First-principles data

Q: What does HSE06 hybrid DFT give for Mg₃Pd₄In₂ (P-3m1)?
A: The atomic volume is 17 Å3/atom.

As measured, FeCl2 (R-3m) has a volume of 21.91 Å³/atom (diffraction).
Q: What does r2SCAN+rVV10 give for FeCl₂ (P2₁) (remark: not the ground state)?
A: The atomic volume is 21 Å3/atom.

Experimentally, unstrained CaF2 (Fm-3m) has a volume of 13.59 Å³/atom (diffraction).
Q: What does DFT (PBEsol) give for CaF2 (Fm-3m) (+0.5% uniaxial strain along [111])?
A: The atomic volume is 13 Å3/atom.

Q: What does DFT (PBEsol) give for Ir3Al3Si (R-3m)?
A: The atomic volume is 15 Å3/atom.